Q: What does DFT (PBEsol) give for Cd4Sc [I4/m, No. 87]?
A: The formation energy per atom is -0.1 eV atom⁻¹.

Task: estimate the revPBE result for rocksalt tantalum monocarbide [Fm-3m, No. 225] (-1.5% uniaxial deformation along [001]).
Answer: DOS within ~0.2 eV of E_F 0.322 states/eV per atom, average electron speed at the Fermi level 9.408 10⁵ m/s, strain energy per atom 6.174 meV atom⁻¹ and uniaxial stress (tension positive) -11.39 GPa

Q: What does DFT (PBEsol) give for zirconium(IV) nitride [I-43d, No. 220]?
A: The ε_s is 19.
Experiment gives Zr3N4 (amorphous) a static permittivity of 36 (film, grown by atomic layer deposition).

Task: estimate the DFT (PBE) result for Nd2Cr15Ga2 [R-3m].
Answer: volume 14 Å^3/atom

Q: What does SevenNet-0 (machine-learned potential) give for ZrTa2C3 [P21/m]?
A: The volume is 12 Å^3/atom.

Task: estimate the DFT (PBE) result for NbTaNa2O6 [R3, No. 146] (+0.75% uniaxial deformation along [0001]).
Answer: calculated min. direct gap 2.802 eV

Q: What does HSE06 hybrid DFT give for Si2GeO6 [C2, No. 5] ((001) biaxial strain, ε = -2%)?
A: The calculated min. direct gap is 6.688 eV.

Q: What does PET-OMat-S (machine-learned potential) give for TaNbW2O8 [Cmm2] (remark: doubtful: it relaxed to a cell whose proportions differ from the given one's by over 8%)?
A: The volume is 13 Å^3/atom.

Q: What does PBE+U give for CrEu3B7 [Cmcm, No. 63]?
A: The calculated band gap on the k-point mesh, which may exceed the true gap (0 if below 0.1 eV) is 0.00 eV.

Task: estimate the HSE06@PBE result for BZO [I4/mcm, No. 140] (uniaxial [001] strain of -1.5%, laterally clamped).
Answer: calculated min. direct gap 5.103 eV
In experiments on unstrained BaZrO3 (cubic perovskite, Pm-3m), the smallest direct gap is 4.86 eV (UV-visible transmittance).

Task: estimate the DFT (PBEsol) result for AlAgCoTi [P4mm, No. 99] ((001) biaxial strain, ε = -2.4%).
Answer: lowest zone-center optical phonon frequency (negative if imaginary) 100.0 cm-1

Q: What does DFT-LDA give for alpha-tin [Fd-3m, No. 227]?
A: The volume is 34 Å^3/atom.
When it is measured, the volume is 34.19 Å³/atom (diffraction).

Task: estimate the PET-MAD-S 1.6 (machine-learned potential) result for a sheet of tantalum diselenide (+1% in-plane uniaxial strain perpendicular to the shortest lattice vector) (remark: without LO-TO splitting).
Answer: highest phonon wavenumber at q = 0 (without LO–TO splitting) 262 cm-1

Q: What does DFT (PBE) give for tungsten diarsenide [I4/mmm, No. 139] (remark: without LO-TO splitting)?
A: The highest phonon wavenumber at q = 0 (without LO–TO splitting) is 184 cm-1.

Q: What does RPBE give for CsAsF6 [R-3]?
A: The calculated min. direct gap is 4.373 eV.

Task: estimate the SCAN result for HfCoIrSi2 [Cmme].
Answer: DOS within ~0.2 eV of E_F 0.339 states/eV per atom, spin polarisation in the vicinity of the Fermi level 3.37 % and largest on-site spin moment 0.488 Bohr magnetons

Task: estimate the DFT-LDA result for tantalum metal [Fm-3m, No. 225].
Answer: volume 18 Å^3/atom
Measurements on Ta (P-421m) find a volume of 18.34 Å³/atom (diffraction).

Task: estimate the HSE03 result for a sheet of Sc2Se2Te (biaxial in-plane strain ε = -1.5%).
Answer: calculated min. direct gap 1.713 eV

Q: What does revPBE give for tricobalt tetraoxide [Fd-3m, No. 227] (remark: doubtful: it includes the strain energy of another functional's geometry)?
A: The formation energy per atom is -0.9 eV atom⁻¹.
Experiment gives Co3O4 (Fd-3m) a formation enthalpy of -216.3 kcal/mol (spinel, 298 K).

Task: estimate the MACE-MPA-0 (machine-learned potential) result for HgPCl [R3m, No. 160] (remark: doubtful: it includes the strain energy of another functional's geometry).
Answer: formation energy per atom -0.2 eV atom⁻¹

Task: estimate the PBE+D3(BJ) result for zinc diselenide [P-3m1, No. 164].
Answer: DOS within ~0.2 eV of E_F 0.659 states/eV per atom, average electron speed at the Fermi level 6.775 10⁵ m/s and E − E_pyrite 219.0 meV atom⁻¹

Q: What does GW (G₀W₀@PBE) give for cubic hafnium dioxide [Fm-3m, No. 225]?
A: The calculated min. direct gap is 5.204 eV.
Measurements on HfO2 (phase not stated) find a smallest direct gap of 5.9 eV.

Task: estimate the r2SCAN meta-GGA result for ordered Zr0.5Ti0.5Si [Pmmm, No. 47].
Answer: DOS within ~0.2 eV of E_F 0.460 states/eV per atom and average electron speed at the Fermi level 4.918 10⁵ m/s

Q: What does DFT (PBE) give for MgAuAl [F-43m]?
A: The lowest zone-center optical phonon frequency (negative if imaginary) is 185.3 cm-1.